SevenNet-0 (machine-learned potential) run on PbSO (P213) finished: mean atomic volume = 18.5 Å³/atom
optB88-vdW run on Au3SnBi2 (Fmmm) finished: mean atomic volume = 25.9 Å³/atom
DFT-PBEsol run on ErTiGe (P4/nmm, #129) finished: mean atomic volume = 20.4 Å³/atom [observed: volume 20.07 Å³/atom (diffraction)]
DFT-PBEsol run on CoPdSi4 (R-3m, #166) finished: mean atomic volume = 14.0 Å³/atom
DFT-PBEsol run on InGa3AlP5 (Cm, #8) finished: mean atomic volume = 21.2 Å³/atom
DFT-r2SCAN run on CdAl4SbAs2PSe (Pm, #6) finished: mean atomic volume = 24.6 Å³/atom
DFT-HSE06 run on MgZrO3 (R-3, #148) finished: mean atomic volume = 11.6 Å³/atom
PET-OMat-S (machine-learned potential) run on Ti2TaRu6Al3 (P-3m1, #164) finished: mean atomic volume = 14.3 Å³/atom
GAM run on Ag7In2Sn (Cm, #8) finished: mean atomic volume = 20.5 Å³/atom
DFT-r2SCAN run on Al2MoO6 (P4_2/mnm, #136) finished: mean atomic volume = 9.6 Å³/atom
DFT-r2SCAN run on Sr3CoC3P2N (Pm, #6) finished: mean atomic volume = 21.0 Å³/atom
r²SCAN+SOC run on Ta5Pd (P-1, #2) finished: mean atomic volume = 17.5 Å³/atom
DFT-PBEsol run on hexagonal GeO2 finished: mean atomic volume = 13.6 Å³/atom [observed: volume 13.53 Å³/atom (diffraction)]
PET-MAD-S 1.6 (machine-learned potential) run on WZnAl2 (I-4m2, #119) finished: mean atomic volume = 14.6 Å³/atom
MACE-MPA-0 (machine-learned potential) run on Mg2GaIn3O8 (R3m, #160) finished: mean atomic volume = 12.4 Å³/atom
rSCAN run on Al2SiGeO6 (P31m) finished: mean atomic volume = 11.3 Å³/atom